Simulation summary

Pd1 Sb2 Sn1 (Cmmm) | hybrid DFT (HSE06) | bulk modulus 71 GPa
gallium antimonide (GaSb) | PET-OMAD-S (machine-learned potential) | bulk modulus 48 GPa; vs measured: bulk modulus = 57 GPa
Al1 La1 (Pm-3m) | DFT (r2SCAN) | bulk modulus 52 GPa
Cu2InAlS4 (I-42m) | PET-OMAD-S (machine-learned potential) | bulk modulus 80 GPa
Cs1 Na1 P2 Zn2 (P4mm) | PET-OMat-S (machine-learned potential) | bulk modulus 28 GPa
Li1 Rb1 Se1 (P4/nmm) | DFT-PBEsol | bulk modulus 24 GPa
Al5 Bi2 P3 (R3m) | DFT-PBEsol | bulk modulus 62 GPa
Al4 As1 Ga1 P4 (Imm2) | GFN1-xTB (tight binding) | bulk modulus 69 GPa
Au2Cu (I4/mmm) | DFT (r2SCAN) | bulk modulus 155 GPa
Hf2WSb (P4/mmm) | DFT-PBEsol | bulk modulus 154 GPa
magnesium chromate (MgCrO$_{4}$) (Cmcm) | DFT (r2SCAN) | bulk modulus 73 GPa
Al1 Ga1 Mg1 Se3 Te1 (P1) | PET-OMAD-S+D3(BJ) (machine-learned potential) | bulk modulus 38 GPa
Co2 Ir1 Ti1 (P4/mmm) | PET-OMat-S (machine-learned potential) | bulk modulus 214 GPa
In2Ga2AlAs2Sb3 (Cm) | MACE-MPA-0+D3(BJ) (machine-learned potential) | bulk modulus 54 GPa
Ca4 Se3 Sr2 Te3 (C2/m) | DFT-PBEsol | bulk modulus 43 GPa
C1 Hf3 N3 Ta1 (Pm-3m) | PET-OMAD-S (machine-learned potential) | bulk modulus 266 GPa
Al1 B1 Ga1 In1 Sb4 (I-4) | PET-OMAD-S (machine-learned potential) | bulk modulus 57 GPa
Ba1 Cu2 Si1 (P6$_{3}$/mmc) | hybrid DFT (HSE06) | bulk modulus 58 GPa
Sc2InAlN4 (Pm) | PET-OMAD-S (machine-learned potential) | bulk modulus 144 GPa
Nb2 Pt1 (P4/nmm) | HSEsol | bulk modulus 228 GPa
NiPtBi2 (P-3m1) | DFT-PBEsol | bulk modulus 113 GPa
O6 Pb1 Ru1 Te1 (P312) | DFT-PBEsol | bulk modulus 100 GPa
In2 Pt3 Ti1 (P4/mmm) | MACE-MPA-0 (machine-learned potential) (remark: doubtful: it relaxed to a cell whose proportions differ from the given one's by over 8%) | bulk modulus 149 GPa
Cd3 Mg1 Se6 Zn2 (P3m1) | PET-OMat-S (machine-learned potential) | bulk modulus 47 GPa